DFT results

Experiment gives CuB2O4 (I-42d) a = 11.484, c = 5.62 Å (diffraction). According to DFT (LDA), santarosaite (copper(II) metaborate) has a lattice constant a of 11.368 Å and a lattice constant c of 5.558 Å. Experimentally, Na3SbS4 (P-421c) has a = 7.167, c = 7.299 Å (298 K, powder XRD). At the DFT (LDA) level, tetragonal sodium tetrathioantimonate shows a lattice constant a of 6.950 Å and a lattice constant c of 7.073 Å. In the lab, BaZn2As2 (Pnma) shows a = 10.01, b = 4.246, c = 10.91 Å (diffraction, on the paper's own axes). At the DFT-HSE06 level, alpha-BaZn2As2 in Pnma shows a lattice constant a of 10.056 Å, a lattice constant b of 4.248 Å and a lattice constant c of 10.904 Å. As measured, MnP4 (P-1) has a = 5.861, b = 5.104, c = 5.836 Å (diffraction, on the paper's own axes). According to revPBE, 2-manganese tetraphosphide has a lattice constant a of 5.133 Å, a lattice constant b of 5.863 Å, a lattice constant c of 5.893 Å, a cell angle α of 107.30 degrees, a cell angle β of 115.83 degrees and a cell angle γ of 93.73 degrees. Experiment gives FeGe (P6/mmm) a = 5.003 Å (hexagonal, X-ray diffraction). At the vdW-DF2 level, hexagonal iron monogermanide in P6/mmm shows a lattice constant a of 5.097 Å and a lattice constant c of 4.208 Å. Experiment gives NaB15 (Imma) a = 5.847, b = 10.298, c = 8.415 Å (diffraction, on the paper's own axes). According to AM05, NaB15 in Imma has a lattice constant a of 5.817 Å, a lattice constant b of 10.268 Å and a lattice constant c of 8.352 Å. In experiments on Fe (Im-3m), a = 2.86 Å (bcc, 298 K). At the DFT (LDA) level, bcc elemental iron shows a lattice constant a of 2.752 Å. Experiment gives Cr3C2 (Pnma) a = 5.533, b = 2.829, c = 11.472 Å (diffraction, on the paper's own axes). At the vdW-DF3-opt2 level, orthorhombic trichromium dicarbide shows a lattice constant a of 5.452 Å, a lattice constant b of 2.778 Å and a lattice constant c of 11.398 Å. In the lab, AlN (P63mc) shows a = 3.112, c = 4.982 Å (wurtzite). According to DFT-PBE, w-aluminium nitride has a lattice constant a of 3.129 Å and a lattice constant c of 5.017 Å. In the lab, K3GdF6 (P21/c) shows a = 6.376, b = 6.592 Å (single crystal, single-crystal X-ray diffraction, on the paper's own axes). According to rev-vdW-DF2, K3GdF6 in P21/c has a lattice constant a of 6.347 Å, a lattice constant b of 6.624 Å, a lattice constant c of 10.928 Å and a cell angle β of 124.19 degrees. When IrAs3 (Im-3) is measured, a = 8.467 Å. At the vdW-DF3-opt2 level, IrAs3 in Im-3 shows a lattice constant a of 8.545 Å. Measurements on Ru3Sn7 (Im-3m) find a = 9.351 Å (Ir3Sn7 type (D8f)). According to RPBE, Ru3Sn7 in Im-3m has a lattice constant a of 9.540 Å. As measured, Mn2Mo3O8 (P63mc) has a = 5.797 Å (Zn2Mo3O8 type, hexagonal). At the DFT-HSE06 level, Mn2Mo3O8 in P63mc shows a lattice constant a of 5.760 Å and a lattice constant c of 10.323 Å. Experiment gives WC (P-6m2) a = 2.906, c = 2.836 Å (298 K, grains in Co-bonded hard alloy, nitrided, X-ray diffraction). At the PBE+D3 level, hexagonal tungsten monocarbide in P-6m2 shows a lattice constant a of 2.902 Å and a lattice constant c of 2.832 Å. As measured, CsGeI3 (R3m) has a = 8.358, c = 10.61 Å (293 K, diffraction). At the revPBE level, rhombohedral perovskite caesium germanium iodide (remark: it relaxed far from the starting structure) shows a lattice constant a of 8.767 Å and a lattice constant c of 12.941 Å. In experiments on Cs2MgSn3Se8 (P212121), a = 7.905, b = 12.766, c = 18.474 Å (293 K, diffraction, on the paper's own axes). According to BLYP, Cs2MgSn3Se8 in P2_12_12_1 (remark: it relaxed far from the starting structure) has a lattice constant a of 8.213 Å, a lattice constant b of 14.983 Å and a lattice constant c of 19.625 Å.